Simulation summary

Formula, Symmetry, System, Theory, Remark, Result, measured
Sr2NiTeO6, P4/mcc, -, HSE06, not the ground state, magnetization M 0.20 Bohr magnetons per atom, -
ordered Mg0.75Zn0.25O, R-3m, -1% axial strain in the [11-20] direction, PBE, -, volume 9.7 Å^3/atom, -
scandium tantalate, Cmmm, -, SCAN, doubtful: it includes the strain energy of another functional's geometry, enthalpy of formation -3.46 eV/atom, -
cuprite cuprous oxide, -, +0.75% axial strain in the [001] direction, PBE+D3(BJ), -, E_strain 0.042 meV per atom; uniaxial stress σ (positive in tension) 0.151 GPa, -
SiGe, R-3m, -0.5% biaxial strain in the (11-20) plane, MACE-MPA-0 (machine-learned potential), without LO-TO splitting, highest Γ-point phonon frequency 408 cm-1, "Si0.5Ge0.5 (diamond-type random alloy, Fd-3m): highest zone-centre phonon = 490 cm⁻¹ (film, 300 K, Raman scattering)"
ordered Hf0.75Zr0.25S2, C2/m, -0.8% axial strain in the [001] direction, rVV10, -, computed minimum vertical band gap 0.791 eV, -
Na7VO6, R3, -, PBE+U, -, maximum atom-resolved spin moment 0.000 μ_B, -
B20 CoSi, P213, +0.5% biaxial strain in the (001) plane, PBE, without LO-TO splitting, highest Γ-point phonon frequency 421 cm-1, "unstrained CoSi (P213): highest zone-centre phonon = 420 cm⁻¹ (single crystal, infrared reflectivity)"